Computed values

Compound & Space group & System & experimental value & Method & Remark & top zone-centre optical mode [1/cm] \\
\hline
wurtzite GaAs & - & +3% (11$\bar{2}$0) biaxial strain, out-of-plane dimension fixed & GaAs (P63mc): highest zone-centre phonon 267 cm⁻¹ (nanostructure, Raman scattering at room temperature) & DFT (r2SCAN) & without LO-TO splitting & 252 \\
AlZr$_4$N$_3$ & #221 & - & - & DFT (PBEsol) & without LO-TO splitting & 550 \\